U5Re3C8 (P4/mbm): calculated and measured properties

Volume: experiment: 13.21 Å³/atom (diffraction) | calculated: DFT-r2SCAN 13.35 Å³/atom